At the PET-OMat-S+D3(BJ) (machine-learned potential) level, S (Cmme) (under 0.5 GPa pressure) (remark: doubtful: it relaxed to a cell whose proportions differ from the given one's by over 8%) shows a volume of 22.0 Å³/atom. When S (Fddd) at ambient pressure is measured, the volume is 25.78 Å³/atom (diffraction).
At the HSE06 level, Ni5Pb (R32) (at the lattice parameters of Pd5Pb) (remark: doubtful: the cell isn't fully relaxed) shows a computed band gap of 0.00 eV.